SrAl2HfO6 [P4/mmm]
functional: GGA-PBEsol
me*: 0.55 m_e

zirconium monochloride [R-3m]
functional: MACE-MPA-0 (machine-learned potential)
remark: doubtful: it includes the strain energy of another functional's geometry
heat of formation: -1.37 eV atom⁻¹
experimental value: formation enthalpy -63 kcal/mol (single crystal, 298.15 K)

1T-tantalum diselenide [P-3m1]
functional: GGA-PBE
electronic DOS in a window of about ±0.2 eV centered on the Fermi energy: 0.551 states/eV per atom

WPtPd [Imm2], -1.2% (001) biaxial strain
functional: GGA-PBEsol
longest center-to-vertex distance in the W coordination polyhedron: 2.795 angstrom
ε⊥ (normal to the (001) plane): 0.885 %

MgB2H8 [P42nm], -1% biaxial strain in the (100) plane
functional: GGA-PBEsol
E_strain: 0.159 meV per atom
⟨σ∥⟩ (tension positive): -0.301 GPa

Pb3HfNb2O9 [Cmmm], +2% uniaxial strain along [010]
functional: GGA-PBE
V/N: 13.9 A^3/atom

Zn2PBr [R3m]
functional: PBE+D3(BJ)
crystallographic density Dx: 4.301 g/cm^3
nearest-neighbor distance averaged over all atoms: 2.360 angstrom
a-axis length: 3.983 angstrom
unit-cell parameter c: 20.37 angstrom
mean P-site bond distance (CN = 4): 2.290 angstrom

alpha-germanium nitride, at 16 GPa
functional: HSE06@PBE
theoretical Eg: 4.54 eV

Fe3Ag [Pm-3m]
functional: EAM (force field)
remark: without LO-TO splitting
maximum zone-center phonon frequency (no LO-TO splitting): 224 cm-1

ZnPdAl2 [Fm-3m]
functional: GGA-PBE
heat of formation: -0.30 eV atom⁻¹

TaMo5 [P2/m], -1.5% uniaxial strain along [010]
functional: EAM (force field)
V/N: 15.9 A^3/atom

WTiMo2S8 [P-6m2]
functional: GFN1-xTB (tight binding)
remark: doubtful: it relaxed to a cell whose proportions differ from the given one's by over 8%; without LO-TO splitting
maximum zone-center phonon frequency (no LO-TO splitting): 439 cm-1

BaSnZr2O6 [Amm2]
functional: BLYP
me*: 0.79 m_e

HfNbGe2Si2 [C2]
functional: TPSS
theoretical Eg: 0.00 eV

AlCo2Ni [P2_1/m]
functional: GGA-PBEsol
V/N: 11.1 A^3/atom

Be2CrO4 [Pbam]
functional: r²SCAN
net magnetization: 0.00 μB/atom

Cs2LiInCl6 [R-3m], +0.8% (0001) biaxial strain
functional: HSE06@PBE
theoretical direct band gap: 4.725 eV

HfVSe4 [Cmmm]
functional: GGA-PBEsol
electronic DOS in a window of about ±0.2 eV centered on the Fermi energy: 0.648 states/eV per atom
spin polarization around the Fermi energy: 82.56 %
largest atomic spin magnetic moment: 1.319 Bohr magnetons

C [R-3m], started as R-3m (form 1)
functional: rev-vdW-DF2
crystallographic density Dx: 2.213 g/cm^3
nearest-neighbor distance averaged over all atoms: 1.423 angstrom
a-axis length: 2.465 angstrom
unit-cell parameter c: 20.54 angstrom
min. NN distance for C: 1.423 angstrom
experimental value: C (phase not stated): density 3.52 g/cm³ (single crystal, 298 K, listed as crystal)

Fe2Co4InSi [R-3m]
functional: GGA-PBEsol
remark: doubtful: it includes the strain energy of another functional's geometry
heat of formation: -0.14 eV atom⁻¹

HfTiSi2 [P21/m], +2% uniaxial strain along [010], other dimensions held
functional: GGA-PBE
electronic DOS in a window of about ±0.2 eV centered on the Fermi energy: 0.276 states/eV per atom
E_strain: 4.778 meV per atom
uniaxial stress (tension positive): 4.755 GPa

orthorhombic copper germanium selenide
functional: GGA-PBE
V/N: 22.5 A^3/atom
experimental value: Cu2GeSe3 (Cc): volume 21.48 Å³/atom (293 K, diffraction)

PtSiCSn [R3m], at 4 GPa
functional: rev-vdW-DF2
relative volume change: -2.588 %

SnSi3 [P-4m2]
functional: GFN1-xTB (tight binding)
elastic stiffness coefficient c44: 38.49 GPa

Al2AsSb [Cm]
functional: GGA-PBE
electronic DOS in a window of about ±0.2 eV centered on the Fermi energy: 0.357 states/eV per atom

Ta3Mo [P4/mmm], -2.25% biaxial strain in the (001) plane
functional: PET-OMAD-S (machine-learned potential)
E_strain: 11.18 meV per atom
⟨σ∥⟩ (tension positive): -5.209 GPa

HfZrVN3 [Imm2], ε_biax = +2% in the (001) plane, all other strains zero
functional: GGA-PBE
net magnetization: 0.28 μB/atom

Pt3IrAl4 [R3]
functional: PET-OMat-S (machine-learned potential)
bulk modulus K: 190 GPa

Ga3AlIn2N6 [P31m]
functional: PET-OMat-S+D3(BJ) (machine-learned potential)
remark: without LO-TO splitting
maximum zone-center phonon frequency (no LO-TO splitting): 730 cm-1

indium monotelluride-II, at 1 GPa
functional: PBE+D3(BJ)
remark: without LO-TO splitting
maximum zone-center phonon frequency (no LO-TO splitting): 97 cm-1

ThZnSe3 [Cmcm]
functional: GGA-PBEsol
crystallographic density Dx: 7.764 g/cm^3
nearest-neighbor distance averaged over all atoms: 2.683 angstrom
a-axis length: 4.045 angstrom
cell length b: 12.52 angstrom
unit-cell parameter c: 9.025 angstrom
mean Zn-site bond distance (CN = 6): 2.658 angstrom

YSc2AlN4 [I4/mmm], +1% axial strain in the [100] direction
functional: GGA-PBEsol
remark: doubtful: the gap is so narrow that the bands may be inverted
mh* (harmonic average over directions): 0.379 m_e